- Zr3PtC [Cmcm]: HSE06 theoretical bandgap energy 0.00 eV
- 2H-LiNbS2 [P63/mmc], (0001) surface: r2SCAN ionization energy 2.07 eV
- Ba3Sc(CO3)F7 [Cmcm]: HSE06+D3 magnetic moment 0.00 μ_B/atom
- InAlO3(100) surface [Pnma]: r2SCAN γ_surf 1.62 J/m^2
- Na2MgIn [F-43m]: r2SCAN 300 K resistivity of 8-nm-wide square nanowires from r2SCAN, corrected for spin-orbit interaction where applicable 34.3 micro-ohm cm, Drude momentum relaxation time of electrons at 300 K in r2SCAN, with any spin-orbit coupling correction included 13.0 fs, phonon-limited resistivity at 77 K from the Ziman formula (r2SCAN, including any spin-orbit correction) 2.90 micro-ohm cm, ħω_p (r2SCAN, incl. any SOC correction) 5.00 eV, temperature coefficient of the phonon-limited resistivity at 300 K (r2SCAN, with any spin-orbit correction) 0.350 % per K, resistivity along the most resistive direction divided by that along the least resistive (r²SCAN, any spin-orbit correction included) 1.00
- gallium dichloride [Pnna]: HSE06 theoretical bandgap energy 5.29 eV
- 413 MAX phase AlTi4N3: r2SCAN+rVV10 volume per atom 11.2 A^3/atom [experimental value: volume = 11.33 Å³/atom (diffraction)]
- TiW3 [Immm]: r2SCAN ⟨ε2^inter⟩ (λ = 800–2500 nm) 44.7, average C_abs/V of a small sphere in water (λ = 700–1350 nm) 3.8 μm² per μm³, average C_abs/V of a small sphere in water (λ = 400–700 nm) 11.4 μm² per μm³
- Hf2Zr2O [P4/mmm]: r2SCAN density 9.98 g/cc, formation energy ΔEcp relative to the most competing phases 55 meV atom⁻¹, cohesive energy of the solid 6.55 eV/atom, total density of states (TDOS) at EF 0.665 per eV per atom
- Sb3Te2 [R-3m]: r2SCAN+rVV10 spin polarization of the current (negative for minority spin) 0.00 %, √⟨v_F²⟩ 8.51 10⁵ m/s, lowest plasma frequency ωp along any direction 6.50 eV, ρ0λ 10.7 10⁻¹⁶ Ω m², ρ0λ along the optimal transport axis 10.0 10⁻¹⁶ Ω m², ρλ figure of merit along the least favorable axis 11.1 10⁻¹⁶ Ω m²
- Cs3Au7 [Cmmm]: r2SCAN volume per atom 28.9 A^3/atom
- MgNiGe2O6 [R3]: r2SCAN+U density 5.57 g/cc, formation energy ΔEcp relative to the most competing phases 16 meV atom⁻¹